DFT results

tetragonal BaCaO6Ti2 (P4mm), (001)-plane biaxial strain: -2%
functional: DFT-PBE
lattice parameter along the a axis: 5.422 Å
length of lattice vector c: 4.610 Å
crystallographic density D<sub>x</sub>: 4.522 g/cm³
nearest-neighbor distance averaged over all atoms: 2.003 Å
shortest center-to-vertex distance in the Ca coordination polyhedron: 2.339 Å
maximum first-shell Ca–neighbour separation r<sub>max</sub>: 2.339 Å

Co3Si (P63/mmc), no spin
functional: optB88-vdW
DOS near E<sub>F</sub> (about ±0.2 eV): 1.088 states/eV per atom

Mo4GaSe8 (F-43m), -2.4% biaxial strain in the (110) plane
functional: DFT-PBEsol
cell volume per atom: 19.4 A^3/atom
expt.: unstrained Mo4GaSe8 (F-43m): volume = 20.26 Å³/atom (diffraction)

Ir<sub>2</sub>Sr (Fd-3m)
functional: PET-OMat-S (machine-learned potential)
cell volume per atom: 19.4 A^3/atom

NaNi<sub>2</sub>O<sub>8</sub>P<sub>2</sub> (P2<sub>1</sub>/c)
functional: PBE+U
cell volume per atom: 11.6 A^3/atom

MoTe<sub>2</sub>, sheet, uniaxial strain ε<sub>xx</sub> = +6%, x ∥ shortest lattice vector
functional: DFT-PBE
E<sub>vac</sub> − E<sub>F</sub>: 4.78 eV

Mn<sub>2</sub>NNi<sub>2</sub> (Cmmm)
functional: DFT-PBEsol
formation enthalpy: -0.20 eV per atom

Li<sub>2</sub>N<sub>2</sub>Th (P-3), under 6 GPa pressure
functional: DFT-r2SCAN
volume strain ε<sub>V</sub>: -4.581 %

A-La<sub>2</sub>O<sub>3</sub>, (0001) biaxial strain, ε = -1%
functional: HSE06@PBE
theoretical direct gap E<sub>g</sub>,dir: 5.817 eV
expt.: La2O3 (C-form, Ia-3): optical gap = 5.6 eV (film, onset of strong absorption, UV absorption edge)

CaO<sub>3</sub>Ta (Pm-3m)
functional: DFT-PBEsol
formation enthalpy: -2.88 eV per atom

LaNaO<sub>6</sub>Zr<sub>2</sub> (P4/mmm), under 4 GPa pressure
functional: DFT-PBE
lattice parameter along the a axis: 4.074 Å
length of lattice vector c: 8.318 Å
crystallographic density D<sub>x</sub>: 5.297 g/cm³
nearest-neighbor distance averaged over all atoms: 2.209 Å
shortest center-to-vertex distance in the La coordination polyhedron: 2.723 Å
maximum first-shell La–neighbour separation r<sub>max</sub>: 2.881 Å

Al<sub>2</sub>N<sub>7</sub>Sc<sub>5</sub> (R-3m)
functional: DFT-PBE
formation enthalpy: -1.66 eV per atom